Calculated properties

TaWB2 (I-4m2, #119) | DFT-r2SCAN | bulk modulus: 328 GPa; vs experimental value: Ta0.5W0.5B (alloy, Cmcm): bulk modulus 337 GPa (radial X-ray diffraction in a diamond-anvil cell)
CaSbS2F (Pca2_1, #29) | DFT-r2SCAN | electronic permittivity by r2SCAN: 9.00
ZnTaWN3 (R3m) | DFT-HSE06 | calculated band gap: 0.0 eV
Ga4BiSb3 (Pmn2_1, #31), (110) face | DFT-r2SCAN | surface energy: 0.4 J/m²
RaHfO3 (Pm-3m) | DFT-r2SCAN | electronic permittivity by r2SCAN: 4.40
Mg3ZnSi3As6Te (R3, #146) | r²SCANh | volume: 24 Å³ per atom
Ni4Ta2O9 (P-3c1, #165), temperature: 300 | Boltzmann equation in r²SCAN | mean width of the phonons, as a share of their frequency, at 300 K by the Boltzmann equation in r2SCAN: 2.12 % | share of the lattice thermal conductivity that is tunnelling between modes at 300 K by the Boltzmann equation in r2SCAN: 5.36 %
Mg6Ga2N (P4/mmm, #123) | DFT-r2SCAN | magnetic moment: 0.0 μB per atom